Benchmark for MgSiN2 (R-3m)

Lattice constant c
- measured: 14.558 Å (powder)
- calculated, PBE: 14.67 Å
- calculated, r²SCAN: 14.52 Å
- calculated, PBEsol: 14.57 Å

Lattice constant a
- measured: 2.838 Å (powder)
- calculated, PBEsol: 2.831 Å
- calculated, r²SCAN: 2.826 Å
- calculated, PBE: 2.849 Å